Compound; Space group; System; observed; Method; Remark; Result
Cu2InO4; I41/a; -; -; DFT (r2SCAN); doubtful: the average over energy may be far from the value at the Fermi level itself, and can even change the other way; density of states within about 0.4 eV of the Fermi level 0.272 states/eV per atom
MoNb2O8; Cmm2; +1% biaxial strain parallel to (001); -; GW (G0W0@PBEsol); -; calculated smallest direct gap 3.020 eV
Al3GaInSb5; R3m; +3% biaxial strain parallel to (0001); -; DFT (PBEsol); -; volume 31.5 Å³ per atom
Pt2Cu4Al9; P-3m1; -; -; DFT (LDA); doubtful: it includes the strain energy of another functional's geometry; energy of formation -0.47 eV per atom
Al6W2Ta; C222; -; -; DFT (LDA); -; density of states within about 0.2 eV of the Fermi level 0.723 states/eV per atom
CdPb2S3; Amm2; -; -; DFT (r2SCAN); -; hole mass (harmonic mean over directions) 0.265 m_e
Zr6CN4O; C2; -3% biaxial strain parallel to (001); -; DFT (PBEsol); -; "density of states within about 0.4 eV of the Fermi level 0.297 states/eV per atom; energy relative to the unstrained cell 31.25 meV/atom; mean in-plane stress, positive in tension -14.35 GPa"
Na2H2Te; C2/c; -; -; hybrid DFT (HSE06); doubtful; mean electron mass 0.33 electron masses
Y2TeS; R-3m; -; -; HISS; -; calculated band gap 0.00 eV
NiW7; Im-3m; -; -; hybrid DFT (HSE06); without LO-TO splitting; top optical phonon 229 cm⁻¹
GaHf4GeC2; P-6m2; -; -; PET-MAD-S 1.6 (machine-learned potential); without LO-TO splitting; top optical phonon 571 cm⁻¹
PtDySb; I-4m2; ε_[001] = +1%, uniaxial; -; DFT (PBEsol); -; "lattice constant a 4.606 Å; lattice constant c 6.623 Å; density 11.33 g/cm³; mean distance to the nearest neighbour 2.837 Å; shortest distance from Pt to its first shell of neighbours 2.837 Å; longest distance from Pt to its first shell of neighbours 2.837 Å"
Mg2Ta2O7; C2/m; -; -; hybrid DFT (HSE06); -; "onset of strong absorption (10 per μm) 6.088 eV; reflectance at 589 nm 8.929 %; refractive index at 589 nm 1.852; extinction coefficient at 589 nm 0.000; refractive index at 193 nm 2.534; extinction coefficient at 193 nm 0.460"
Li3Pt7; C2/m; -; -; DFT (PBEsol); -; volume 14.0 Å³ per atom
BiInK2Cl6; R3; -; -; mBJ; -; mean electron mass 0.93 electron masses
Ni2UP2O10; P-1; -; -; DFT (r2SCAN); -; energy of formation -2.37 eV per atom
Ga2TeSe; P63mc; -; GaTe0.5Se0.5 (alloy, monoclinic, C2/m): band gap 1.8 eV (nanostructure, photoluminescence); HSE06@PBE; -; calculated band gap 1.07 eV
Mg2Pb3Se5; R-3m; -1% biaxial strain parallel to (11-20); -; DFT (r2SCAN); -; volume 25.5 Å³ per atom
B4N3P; Amm2; -; -; GFN1-xTB (tight binding); without LO-TO splitting; top optical phonon 1066 cm⁻¹
AlIn3N2Sb2; Amm2; -; -; DFT (PBEsol); -; calculated band gap 0.00 eV
Ga2Mg2Te2Se3; P-3m1; -; -; PBEsol+D3(BJ); -; energy of formation -0.64 eV per atom
AlGa6As6Sb; R3m; -; -; PET-OMat-S+D3(BJ) (machine-learned potential); -; volume 23.7 Å³ per atom
scheelite-type scandium vanadate; I41/a; -; ScVO4 (I41/amd): optical gap 3.49 eV (77 K, lowest band of the luminescence excitation spectrum); MS2; -; calculated band gap 2.83 eV
RuOsZr8; P-1; -; -; hybrid DFT (HSE06); -; calculated band gap 0.00 eV